Simulation summary

According to hybrid DFT (HSE06), Zn3GaAlSe6 (space group R3m) (remark: doubtful: the gap is so narrow that the bands may be inverted) has a hole mass (harmonic mean over directions) of 0.239 m_e. At the r2SCAN+SOC level, TaRhPt (space group Imm2) shows an energy of formation of -0.65 eV per atom. At the hybrid DFT (HSE06) level, RuW2Ti2 (space group I4/mmm) shows a lowest optical phonon at the zone centre (negative if imaginary) of 92.80 cm⁻¹. According to PET-OMat-S (machine-learned potential), Al2AuAgO4 (space group P-6m2) ((1+1) SL) has a volume of 11.4 Å³ per atom. At the DFT-PBEsol level, MgH2 (space group Pnma) shows a volume of 8.1 Å³ per atom. Measurements on MgH2 (P42/mnm) find a volume of 10.27 Å³/atom (diffraction). According to MACE-MPA-0 (machine-learned potential), Nb2Ta3HfC6 (space group P3m1) has an energy of formation of -0.69 eV per atom. At the MACE-MPA-0 (machine-learned potential) level, SnHgCu2Te4 (space group I-42m) (strained +0.75% in shear between [110] and [001]) shows a lowest optical phonon at the zone centre (negative if imaginary) of 38.80 cm⁻¹. According to r2SCAN+D3(BJ)-ATM+SOC, BiIn3S2Te4 (space group R3m) has a density of states within about 0.2 eV of the Fermi level of 0.130 states/eV per atom. According to DFT-PBEsol, Cr7Al2 (space group P-3m1) has a bulk modulus of 226 GPa. At the PET-OMAD-S (machine-learned potential) level, ordered Na0.5Li0.5RbS (space group C2) shows a volume of 29.0 Å³ per atom. At the HSEsol level, ordered Ge0.625Si0.375 (space group Cm) shows a computed band gap of 0.98 eV. At the DD-r2SCANH level, ordered Mg0.5Cd0.25Zn0.25Se (space group Cm) ((001) in-plane biaxial strain of +1.6%, no out-of-plane cell relaxation) shows a computed band gap of 3.13 eV.